DFT results

We ran DFT-r2SCAN on a (11-20)-oriented surface of Sc2Ni3Ir (No. 166) (spin polarisation off) and found that its surface energy per unit area is 2.17 J/m².
When YScIn (P63/mmc) is calculated with r2SCAN+rVV10, the E_f is -0.49 eV/atom.
When Sr32HfV7N32 (No. 1) is calculated with HSEsol, the E_f is -1.04 eV/atom.
When Cr3MnGa2 (P4mm) is calculated with DFT-r2SCAN (remark: the magnetic order is undecided), the maximum local moment m_max is 3.49 Bohr magnetons, the magnetic polarization J is 0.07 T and the magnitude of the spin polarization at the Fermi level is 12 %.
When KNaZnAs2O7 (No. 14) is calculated with DFT-HSE06, the computed band-gap energy is 5.06 eV.
We ran DFT-r2SCAN on Mg2Mn2Ta2O9 (No. 165) and found that its computed band-gap energy is 2.71 eV.
We ran DFT-HSE06 on In4S5 (No. 12) and found that its computed band-gap energy is 2.15 eV. In the lab, In4S5 (phase not stated) shows a band gap of 0.9 eV (single crystal, 293 K, p-type, from half-maximum of long-wavelength photoresponse edge, photoconductivity spectral edge).
When Na5Hg2 (Ibam) is calculated with DFT-r2SCAN, the bulk modulus B is 15 GPa.
We ran DFT-r2SCAN on ThPSe (No. 129) and found that its mean atomic volume is 23.5 Å³ per atom.
When the Co(i) defect in YGe64 (No. 215) is calculated with DFT-r2SCAN (remark: with one Ge atom pushed out of its site, with the framework broken), the Co binding energy (one added atom) is -0.76 eV.
We ran r2SCAN+rVV10 on Cs2ThTe3 (No. 12) and found that its crystallographic density D_x is 5.42 g/cm^3, its ΔE vs. competing phases is -44 meV/atom and its cohesive energy is 4.04 eV/atom.
We ran DFT-r2SCAN on Ta2NbC3 (No. 194) and found that its crystallographic density D_x is 12.19 g/cm^3, its ΔE vs. competing phases is 14 meV/atom, its cohesive energy is 8.20 eV/atom and its density of states at the Fermi level is 0.34 per eV per atom.
We ran r2SCAN+U on monoclinic WO2 (P21/c) and found that its E_f is -1.98 eV/atom. In the lab, WO2 (P21/c) shows a formation enthalpy of -589.5 kJ/mol (monoclinic, 298 K).
We ran DFT-r2SCAN on dilute-limit C incorporation in ZnTi3N2 (No. 194) and found that its enthalpy of solution of C substituting for N is -1.81 eV, its enthalpy of solution of C substituting for N at the solubility limit is -0.12 eV and its relaxation volume of C on the N site is 0.9 Å3.
When NaSCN (No. 62) is calculated with DFT-HSE06, the mean atomic volume is 19.6 Å³ per atom. In experiments on it, the volume is 19.36 Å³/atom (diffraction).
When Pb3(BO3)2 (No. 12) is calculated with DFT-r2SCAN, the DOS effective mass of electrons m_de is 1.63 m0, the density of states effective mass of holes m_dh is 3.30 m0, the average effective mass of holes with the r²SCAN functional is 1.21 m0, the smallest splitting between the lowest and next conduction bands near the conduction band minimum is 0.41 eV, the electron effective mass in the lightest direction is 0.44 m0 and the heaviest principal electron mass is 1.17 m0.